First-principles data

* Nb3CrC2N2 (P3m1), spins alternating (10-10) planes: HSE06 net moment 0.00 μB per atom
* Cu2MnTiS4 (Fmm2): HSE06 net moment 0.00 μB per atom
* Ba2PtIrSb2 (P-6m2): MACE-MPA-0 (machine-learned potential) bulk modulus 57 GPa
* InGa5AsSb5 (P3m1), +2.4% uniaxial strain along [0001], other dimensions held: HSE06 computed smallest direct gap 0.380 eV
* Hf6RuRh (I4/mmm): r2SCAN density of states within about 0.2 eV of the Fermi level 0.962 states/eV per atom, shear modulus (Hill average) 61.72 GPa, Young's modulus (Hill average) 160.9 GPa, elastic constant C11 216.2 GPa, elastic constant C12 111.3 GPa, elastic constant C13 99.98 GPa
* NbTiMoO6 (P3m1): HSE06 net moment 0.10 μB per atom
* orthorhombic tridymite (silica) (C2221), +0.8% biaxial strain in the (010) plane: rigid-ion Morse (force field) volume 15.4 Å³ per atom [experimental value: unstrained SiO2 (C2221): volume 15.08 Å³/atom (diffraction)]
* MgSb2O6 (P-421m), on the lattice of MgBi2O6: B1WC computed band gap 1.06 eV [experimental value: unstrained MgSb2O6 (P42/mnm): optical gap 4.05 eV (the middle of three measurements from 3.86 to 4.3 eV, at an unstated temperature)]
* YRu2Cd3 (P6/mmm), at 10 GPa: SevenNet-0 (machine-learned potential) volume 19.0 Å³ per atom
* BeZn3SeTe3 (Amm2): WC hole mass (harmonic mean over directions) 0.224 m_e
* Cu2CdSnTe4 (Aem2): r2SCAN density of states within about 0.4 eV of the Fermi level 0.297 states/eV per atom, energy relative to the I-42m order 55.64 meV/atom
* Cd4Ag4Bi3Sb (I4mm): PET-OMAD-S (machine-learned potential) (remark: without LO-TO splitting) top optical phonon 130 cm⁻¹